DFT results

Calculations on SnSeN$_{2}$S [I-4m2, no. 119] with PBEsol yield a unit-cell parameter a of 3.556 Å, a lattice constant c of 12.19 Å, a density of 5.554 g/cm^3, a mean distance to the closest neighbouring atom of 2.106 Å, a shortest bond length from S to its first coordination sphere of 2.515 Å and a longest S–neighbour distance in the first coordination sphere of 2.515 Å.
Calculations on LaTiAl$_{2}$O$_{6}$ [I-42m, no. 121] (at a pressure of 1.5 GPa) with PBE yield a volume of 10.2 Å³/atom.
Calculations on L10 FePd [P4/mmm] with PBEsol yield a density of states within about 0.2 eV of the Fermi energy of 0.638 states/eV per atom, a Fermi velocity averaged over the Fermi surface of 4.814 10⁵ m/s, a spin polarization near the Fermi level of -56.49 % and a largest local magnetic moment (spin contribution) of 2.886 μ_B. In the lab, it shows an ordered moment of 3.01 μB (for Fe, extrapolated from room temperature to 0 K, by neutron diffraction).
With PBE, we obtain for LaLuTa$_{2}$O$_{8}$ [C2, no. 5] (remark: doubtful) an electron band mass of 1.55 m0.
Calculations on BN (boron nitride) [P-6m2, no. 187] (+0.75% shear, axes [1-100] and [0001]) with HSE03 yield a calculated direct band gap of 5.571 eV. Measurements on BN (hexagonal (layered), P63/mmc) find a smallest direct gap of 6.42 eV (film, 300 K, photocurrent excitation spectroscopy).
With WC, we obtain for C54 TiSi2 [Fddd] (-1% biaxial strain in the (001) plane) a density of states within about 0.2 eV of the Fermi energy of 0.372 states/eV per atom.
With PBEsol, we obtain for GaAl$_{5}$P$_{6}$ [Cm, no. 8] a shortest bond length from Al to its first coordination sphere of 2.366 Å and a longest Al–neighbour distance in the first coordination sphere of 2.370 Å.
With PET-OMat-S (machine-learned potential), we obtain for CoPt$_{2}$Al [R3m, no. 160] an elastic constant C$_{44}$ of 59.04 GPa, a Poisson's ratio (Hill) of 0.325, an aggregate compressional wave velocity V$_{P}$ of 4.513 km/s, a shear sound speed (polycrystalline) of 2.300 km/s and a θ$_{D}$ from the mean sound velocity of 317.2 K.
With SCAN, we obtain for wurtzite beryllium telluride a total energy per atom referenced to the zinc-blende (B3) structure of 6.31 meV/atom.
Calculations on TaW$_{2}$Mo [P2/m, no. 10] with EAM (force field) yield a volume of 16.3 Å³/atom.
With PBEsol, we obtain for anti-K2NiF4-type Ca$_{4}$Bi$_{2}$O a calculated electronic band gap of 0.73 eV.
Calculations on gamma-TiCu (+1.5% uniaxial strain parallel to [110]) with PBEsol (remark: doubtful) yield an applied uniaxial stress (σ > 0 for tension) of 2.713 GPa.
Calculations on HfZr3Si4Se4 [I4mm] (on the lattice of HfZr3Si4S4) with r2SCAN yield a mean distance to the closest neighbouring atom of 2.625 Å and a mean radius of the first coordination shell around the selenium site of 2.866 Å.
Calculations on Ag$_{3}$Cu$_{3}$Sn$_{2}$ [Pm, no. 6] (biaxially strained by +3% in the (001) plane) with PBEsol yield a longest Sn–neighbour distance in the first coordination sphere of 3.076 Å and a (001) out-of-plane strain of -2.369 %.
Calculations on ordered CdS$_{0.75}$Se$_{0.25}$ [C2/m, no. 12] (biaxially strained by -1.5% in the (001) plane) with r2SCAN yield a calculated direct band gap of 0.395 eV.
With PBE+D3(BJ), we obtain for ZnGeN2 [P-6m2] a density of 5.336 g/cm^3, a mean distance to the closest neighbouring atom of 1.878 Å, a unit-cell parameter a of 3.253 Å, a lattice constant c of 5.638 Å and an average of the 3 shortest interatomic distances from the Ge site of 1.878 Å.
Calculations on Ba$_{3}$ZrTi$_{2}$O$_{9}$ [Cmmm, no. 65] with PET-OMAD-S (machine-learned potential) yield a volume of 13.2 Å³/atom.
Calculations on VWSe$_{2}$Te$_{2}$ [P3m1, no. 156] (fixed NbWSe$_{2}$Te$_{2}$ cell) with LDA yield a total magnetic moment per atom of 0.13 μB/atom.
Calculations on TlMnF$_{3}$ (thallium manganese trifluoride) [Pm-3m, no. 221] with TPSS yield a total magnetic moment per atom of 0.00 μB/atom.
With PBE+D3(BJ), we obtain for In$_{2}$GaSeS$_{3}$ [P3m1, no. 156] (at a pressure of 6 GPa) a volume of 22.0 Å³/atom.
Calculations on W$_{2}$Mo$_{2}$S$_{3}$Se$_{5}$ [P3m1, no. 156] (biaxially strained by +1.6% in the (0001) plane) with PET-OMAD-S+D3(BJ) (machine-learned potential) yield a strain energy of 7.517 meV/atom and an average in-plane normal stress (+ tensile, − compressive) of 4.121 GPa.
With PBEsol, we obtain for TaRhCo$_{2}$ [P4/mmm, no. 123] an elastic constant C$_{13}$ of 198.4 GPa, an elastic constant C$_{33}$ of 413.1 GPa, an elastic constant C$_{44}$ of 198.4 GPa, a Poisson's ratio (Hill) of 0.266, an aggregate compressional wave velocity V$_{P}$ of 6.028 km/s and a shear sound speed (polycrystalline) of 3.404 km/s.
With PET-OMat-S (machine-learned potential), we obtain for TaW4Mo3 [Cmmm] a Voigt–Reuss–Hill shear modulus of 116.7 GPa, an E$_{Hill}$ of 305.2 GPa, a Poisson's ratio (Hill) of 0.307, an aggregate compressional wave velocity V$_{P}$ of 5.223 km/s, a shear sound speed (polycrystalline) of 2.755 km/s and a θ$_{D}$ from the mean sound velocity of 362.0 K.
With r2SCAN, we obtain for TaW$_{2}$Mo$_{3}$C$_{6}$ [P3m1, no. 156] (biaxially strained by +1.5% in the (0001) plane) a density of states within about 0.4 eV of the Fermi energy of 0.279 states/eV per atom, a strain energy of 11.71 meV/atom and an average in-plane normal stress (+ tensile, − compressive) of 11.40 GPa.